InB6N7 [Fmm2] by PBE+D3(BJ) → volume 9.9 Å³ per atom
PbMgSeTe [R3m] by DFT (PBE) → volume 28.2 Å³ per atom
CuMnSb [I-4m2], +1% strain applied along the [110] axis by DFT (PBEsol) → volume 17.9 Å³ per atom
IrPtGe2 [Pmn2_1], (001) biaxial strain, ε = +1.6% by PET-OMat-S (machine-learned potential) → volume 16.6 Å³ per atom
Si3Ge2Sn [P3m1], +0.5% biaxial strain in the (0001) plane by DFT (PBEsol) → volume 23.3 Å³ per atom
SnSiTe [P4/nmm], +2.4% biaxial strain in the (001) plane by rVV10 → volume 27.3 Å³ per atom
Al2Se3 (dialuminum triselenide) [R3], (0001) biaxial strain, ε = +0.75% by PBE+D4 → volume 24.6 Å³ per atom; vs expt.: unstrained Al2Se3 (Cc): volume 24.63 Å³/atom (diffraction)
Nb4C2PS [P-6m2], (0001) biaxial strain, ε = +1.2% by DFT (PBE) → volume 13.9 Å³ per atom
thortveitite-type magnesium diarsenate [C2/m], -2% strain applied along the [100] axis by DFT (PBE) → volume 12.2 Å³ per atom; vs expt.: unstrained Mg2As2O7 (C2/m): volume 11.77 Å³/atom (diffraction)
Li2BiNbO6 [R3], (0001) biaxial strain, ε = -1.5% by MACE-MPA-0 (machine-learned potential) → volume 11.4 Å³ per atom
HfGe2SiO8 [Immm] by PET-MAD-S 1.6 (machine-learned potential) → volume 9.8 Å³ per atom
Sn3GeSi2N8 [Pm] by DFT (PBE) → volume 13.9 Å³ per atom
TaNbS5 [I4mm] by PET-OMAD-S (machine-learned potential) → volume 33.5 Å³ per atom
Ga3AlO6 [Cm], +1.5% strain applied along the [001] axis by SevenNet-0 (machine-learned potential) → volume 10.6 Å³ per atom
Ti2IrNiSi2 [Pmn21] by CHGNet 0.3.0 (machine-learned potential) → volume 14.1 Å³ per atom
VW3Ge2Si6 [Cm], (100) biaxial strain, ε = -2% by DFT (PBEsol) → volume 13.2 Å³ per atom
hexagonal-diamond germanium by AM05 → volume 23.2 Å³ per atom; vs expt.: Ge (Fd-3m): volume 22.63 Å³/atom (diffraction)
Sr4ScNbO8 [C2/m] by SevenNet-l3i5 (machine-learned potential) → volume 15.2 Å³ per atom
rock-salt ScP [Fm-3m], at 16 GPa by MACE-MPA-0 (machine-learned potential) → volume 16.6 Å³ per atom; vs expt.: ScP (Fm-3m) at ambient pressure: volume 18.74 Å³/atom (diffraction)
O3-sodium cobalt oxide [R-3m], under 15 GPa pressure by revPBE → volume 9.1 Å³ per atom
EuGeN2 [P3m1], (0001) biaxial strain, ε = +2% by PET-OMat-S (machine-learned potential) → volume 16.5 Å³ per atom
YLuSe2F2 [R-3m], (0001) biaxial strain, ε = -0.8% by DFT (PBE) → volume 20.7 Å³ per atom
PbSiAs2 [R3m] by rev-vdW-DF2 → volume 29.1 Å³ per atom
KCaCO3F [P-6m2] by PET-OMat-S (machine-learned potential) → volume 14.9 Å³ per atom; vs expt.: volume 14.34 Å³/atom (295 K, diffraction)